First-principles data

wurtzite indium monoarsenide
functional: DFT-PBE
cell volume per atom: 29 A^3/atom
measured: InAs (F-43m): volume 27.79 Å³/atom (diffraction)

Ge5Si3 (P3m1), at 1.5 GPa
functional: DFT-PBE
cell volume per atom: 22 A^3/atom

W₂MoO₉ (Cmmm), -1% uniaxial strain along [100]
functional: DFT-PBE
remark: doubtful: the gap is so narrow that the bands may be inverted
CBM effective mass: 0.23 m0

GeTi₃C₃Sn (P3m1)
functional: PET-OMat-S (machine-learned potential)
remark: doubtful: it includes the strain energy of another functional's geometry
enthalpy of formation: 0.0 eV atom⁻¹

Zn₂STe (R3m), -1.6% biaxial strain in the (0001) plane
functional: Stillinger-Weber (force field)
remark: without LO-TO splitting
highest Γ-point phonon frequency: 429 cm⁻¹

ScGa₂AlO₆ (R3), -3% biaxial strain in the (0001) plane
functional: DFT (LDA)
calculated bandgap energy: 3.9 eV

WTiGe2Si2 (P4mm)
functional: DFT-PBEsol
enthalpy of formation: -0.3 eV atom⁻¹

Al₂SbAs (R3m), -2.4% biaxial strain in the (0001) plane
functional: DFT-PBEsol
cell volume per atom: 25 A^3/atom

SrGa2As2 (P21/c), -3% biaxial strain in the (001) plane
functional: DFT-PBEsol
cell volume per atom: 23 A^3/atom

ruthenia (Fm-3m), at 6 GPa
functional: DFT-PBE
cell volume per atom: 9 A^3/atom
measured: RuO2 (P42/mnm) at ambient pressure: volume 10.45 Å³/atom (diffraction)

CaMnC₂O₆ (R-3), on the lattice of CaMgC2O6
functional: DFT (r2SCAN)
CBM effective mass: 1.48 m0

KEuPd₅Ag₅ (Cmm2)
functional: PET-OMat-S (machine-learned potential)
enthalpy of formation: -0.2 eV atom⁻¹

Zr₂Ti₂CoPt (C2/m), -1% biaxial strain in the (100) plane
functional: EAM (force field)
cell volume per atom: 17 A^3/atom

TaNbS5 (P2/m)
functional: DFT-PBEsol
remark: doubtful
hole effective mass (harmonic mean over directions): 0.864 m0

CaAl2Si2-type BaCd₂As₂ (P-3m1)
functional: SCAN
calculated direct band gap: 0.460 eV
measured: band gap 0.4 eV (CaAl2Si2-type trigonal, ceramic, four-probe electrical resistivity versus temperature)

InGaS₃ (R3c)
functional: DFT-PBE
remark: doubtful: the gap is so narrow that the bands may be crossed or inverted
calculated direct band gap: 0.290 eV
measured: InGaS3 (P61): band gap 2.73 eV (imaging spectroscopic ellipsometry)

Sb₂SSeI₂, atomically thin sheet, -3% biaxial strain in its plane
functional: PBE+D3(BJ)
calculated bandgap energy: 1.7 eV

CaBPF10 (P-62m)
functional: PET-MAD-S 1.6 (machine-learned potential)
remark: without LO-TO splitting
highest Γ-point phonon frequency: 1108 cm⁻¹

LiBiTe2 (R3m)
functional: DFT-PBE
enthalpy of formation: -0.4 eV atom⁻¹

SnGeO₄ (Pmn2₁), -3% biaxial strain in the (010) plane
functional: DFT-PBE
unit-cell parameter a: 3.001 Å
b: 9.672 Å
c lattice constant: 4.495 Å
density: 6.499 g/cm³
average nearest-neighbor distance ⟨dNN⟩: 1.957 Å
minimum first-shell distance around O: 1.920 Å

octalithium silicate (P6₃cm), +3% shear strain between [11-20] and [1-100]
functional: revTPSS
calculated bandgap energy: 4.6 eV

ditantalum pentoxide (Pbam)
functional: DFT-PBE
unit-cell parameter a: 5.778 Å
b: 12.03 Å
c lattice constant: 3.616 Å
density: 5.839 g/cm³
average nearest-neighbor distance ⟨dNN⟩: 1.873 Å
measured: Ta2O5 (phase not stated): density 8.2 g/cm³ (given as specific gravity)

NbO2 (I41/amd)
functional: DFT (LDA)
cell volume per atom: 11 A^3/atom
measured: NbO2 (I41/a): volume 11.68 Å³/atom (diffraction)

La₂Fe₁₅Co₂ (R-3m)
functional: DFT-PBE
unit-cell parameter a: 8.564 Å
c lattice constant: 12.61 Å

ZrRuB (P-62m)
functional: DFT (r2SCAN)
DOS near EF (about ±0.2 eV): 0.239 states/eV per atom

TaNbC₂ (P-6)
functional: PET-OMat-S (machine-learned potential)
remark: without LO-TO splitting
highest Γ-point phonon frequency: 740 cm⁻¹

YLuO₃ (R32)
functional: DFT-PBE
minimum optical phonon frequency ω_min at the Γ point (imaginary modes negative): 125.2 cm⁻¹

MnFeCo₂ (Imm2), -2.4% biaxial strain in the (001) plane
functional: DFT-PBEsol
remark: doubtful
energy relative to the unstrained structure: 18.44 meV atom⁻¹

NaCdSb (Pnma), -0.8% biaxial strain in the (001) plane
functional: DFT-PBEsol
unit-cell parameter a: 7.864 Å
b: 4.697 Å
c lattice constant: 8.480 Å
density: 5.453 g/cm³
average nearest-neighbor distance ⟨dNN⟩: 2.974 Å
minimum first-shell distance around Cd: 2.866 Å

bcc elemental lithium, started as bcc
functional: PW91
calculated bandgap energy: 0.0 eV
measured: band gap 0 eV (bcc, a metal, no gap)

NbMoS₄ (P-6m2)
functional: rVV10
elastic tensor component C33: 60.22 GPa
elastic tensor component C44: 9.03 GPa

Ga₃V₃As₈ (P-6)
functional: r2SCAN+rVV10
enthalpy of formation: 0.0 eV atom⁻¹